Computed values

formula, space group, system, method, remark, net magnetization [μ_B/atom], measured
ZrTiCl5F, I4mm, -, SOGGA, not the ground state, 0.2, -
Pd2Ni, I4/mmm, -, HSE06, -, 0.6, -
MnFePt2Ni8, C2/m, -, HSE06, -, 1.3, -
VPt3, Pm-3m, under uniaxial strain of +3% in the [001] direction, HISS, -, 0.3, "unstrained VPt3 (Pm-3m): saturation moment per atom = 0.025 μB (4.2 K, high-field magnetization to 150 kOe)"
FeAl, Imma, -, r2SCAN+SOC, -, 1.1, -
MnFe2Ga, Fm-3m, in the MnFe2Si lattice, vdW-DF-cx, -, 0.5, -
CaRh2O6, P-31m, -, r2SCAN+SOC, -, 0.4, -
Fe2Zn3, P-3m1, -, r2SCAN, -, 1.0, -
RuCo2Ni2, R-3m, "+1.6% equibiaxial strain in (0001), other strain components zero", SCAN+rVV10, -, 1.0, -
Rb2CuBr3Cl, Amm2, -, LDA, not the ground state, 0.0, -
PdNiCl6, R-3, -, PBEsol+SOC, not the ground state, 0.2, -
TiAgF6, P-1, -, LDA, -, 0.1, -
Ti2Ag4Ni2B, I4/mmm, in the Ti2Rh4Ni2B lattice, r2SCAN, -, 0.4, -
CrAu2Pd, P4/mmm, -, optB88-vdW, -, 1.0, -
Sc2TiIn3, P4/mmm, -, r2SCAN, doubtful: two programs disagree under PBEsol, 0.4, -
Cr2InB, P63/mmc, -, mBEEF, -, 0.7, -